Formula  Symmetry  Case  Method  Remark  Result  experimental value
LiCuAg₆O₄  C2, no. 5  under biaxial strain of +2% in the (010) plane  DFT (PBE)  -  lattice constant a 8.717 Å; lattice constant b 9.480 Å; lattice constant c 5.962 Å; density 7.223 g/cm³; mean distance to the nearest neighbour 2.114 Å; shortest distance from O to its first shell of neighbours 2.054 Å  -
Co₂ZrSnH₆  Amm2, no. 38  FM spin arrangement  DFT (PBE)  -  density of states within about 0.2 eV of the Fermi level 0.464 states/eV per atom; spin polarisation near the Fermi level -3.95 %  -
SnPbSSe  -  sheet, +0.75% biaxial strain in its plane  DFT (LDA)  -  calculated band gap 0.85 eV  -
Li₂RbBiI₆  Fm3̄m, no. 225  -  PBE0  -  calculated band gap 3.83 eV  -
AgCuSe (copper silver selenide)  P4/nmm, no. 129  -  PET-OMAD-S (machine-learned potential)  without LO-TO splitting  top optical phonon 188 cm-1  -
ordered Cd₀.₅Zn₀.₅Se  P6₃mc, no. 186  +3% (0001) biaxial strain, out-of-plane dimension fixed  Stillinger-Weber (force field)  without LO-TO splitting  top optical phonon 299 cm-1  -
ordered Hf₀.₅Zr₀.₅O₂  Pmmn, no. 59  -  rev-vdW-DF2  -  calculated smallest direct gap 4.195 eV  -
CdTiSi₂O₇  C2, no. 5  -  DFT (PBE)  -  energy of formation -2.55 eV/atom  -
NbRuCoAl  P4mm, no. 99  under biaxial strain of -2.4% in the (001) plane  DFT (PBEsol)  -  volume 13.3 Å³/atom  -
ordered W₀.₅Mo₀.₅O₃  Cmcm, no. 63  under biaxial strain of -1.5% in the (001) plane  DFT (PBEsol)  -  volume 13.6 Å³/atom  -
InGaP2  Cm  at 0.5 GPa  DFT (PBEsol)  -  lattice constant a 6.900 Å; lattice constant b 11.99 Å; lattice constant c 6.887 Å; density 4.561 g/cm³; mean distance to the nearest neighbour 2.395 Å; shortest distance from Ga to its first shell of neighbours 2.330 Å  -
AgInTe₂ (silver indium telluride)  R3̄m, no. 166  -  DFT (PBEsol)  -  longitudinal speed of sound in a polycrystal 3.507 km/s; transverse speed of sound in a polycrystal 1.760 km/s; elastic Debye temperature 198.2 K  AgInTe2 (I-42d): transverse speed of sound = 1.504 km/s (polycrystal, 295 K, ultrasonic pulse-echo), Debye temperature = 155.9 K (extrapolated to 0 K); AgInTe2 (diamond-like, I-42d): longitudinal speed of sound = 3.159 km/s (ceramic, ultrasonic resonance interference)